According to vdW-DF-cx, ReNiZn4Cd2 in P4/mmm has an electronic density of states near the Fermi level (within about 0.2 eV) of 0.402 states/eV per atom.
At the DFT (r2SCAN) level, MgCoCuZn in Pmmm (remark: doubtful: a missing or small moment may come from starting with too little spin, or none) shows an electronic density of states near the Fermi level (within about 0.2 eV) of 0.502 states/eV per atom and a mean Fermi velocity ⟨v_F⟩ of 3.547 10⁵ m/s.
According to LDA+U, Ba3Ti2O7 in Imm2 (-3% biaxial strain in the (010) plane) has a conduction-band effective mass of 0.65 m_e.
At the DFT (r2SCAN) level, LaHfNO2 in Pmma (at 2.5 GPa) shows a calculated smallest direct gap of 1.707 eV. In experiments on LaHfNO2 (Pnma) at ambient pressure, the band gap is 3.35 eV.